Computed values

LDA run on yttrium nickel silicide YNiSi3 in Cmmm, orthorhombic finished: V/N = 15.6 Å^3/atom [measured: YNiSi3 (Amm2): volume 16.59 Å³/atom (diffraction)]
SCAN run on cubic potassium metaniobate finished: V/N = 12.7 Å^3/atom [measured: KNbO3 (P4mm): volume 12.98 Å³/atom (diffraction)]
r2SCANh run on beta-germanium(II) telluride finished: V/N = 26.5 Å^3/atom [measured: volume 27.16 Å³/atom (diffraction)]
LDA run on lithium trivanadate in P21/m, monoclinic finished: V/N = 10.6 Å^3/atom [measured: volume 11.48 Å³/atom (diffraction)]